DFT results

HSE06@PBE gives Al4SbAs3 (P-43m) (+0.75% biaxial strain in the (001) plane) a theoretical band gap of 1.29 eV.
DFT-PBE gives NbW6 (Fmmm) a density of states within about 0.2 eV of the Fermi level of 0.409 states/eV per atom.
DFT-PBEsol gives β′-AgMg (8 GPa) a lattice constant a of 3.187 Å, a density of 6.782 g/cm³, a mean distance to the nearest neighbour of 2.760 Å, a shortest distance from Ag to its first shell of neighbours of 2.760 Å, a longest distance from Ag to its first shell of neighbours of 2.760 Å and a change in volume of -8.541 %. In experiments on AgMg (beta', Pm-3m) at ambient pressure, the density is 6.089 g/cm³ (single crystal, 150 K). In experiments on AgMg (CsCl type, Pm-3m) at ambient pressure, a = 3.31 Å (298 K).
DFT-PBEsol predicts that titanium monosilicide (Cmmm, orthorhombic) has a volume of 14.2 Å³ per atom.
DFT-PBEsol predicts that WMoRu6 (P-6m2) (+2% biaxial strain in the (0001) plane) has a volume of 14.2 Å³ per atom.
hybrid DFT (HSE06) predicts that rhombohedral perovskite lanthanum gallate has a theoretical band gap of 5.09 eV. When LaGaO3 (Pnma) is measured, the band gap is 4.4 eV.
r2SCANh gives ordered Si<sub>0.5</sub>Ge<sub>0.25</sub>Sn<sub>0.25</sub> (P3m1, trigonal) (+1% isotropic strain within the (0001) plane) a theoretical band gap of 0.00 eV.
DFT-PBE gives In<sub>5</sub>Co<sub>2</sub>Zr<sub>4</sub> (P2/m, monoclinic) a largest spin moment on one atom of 0.000 μB.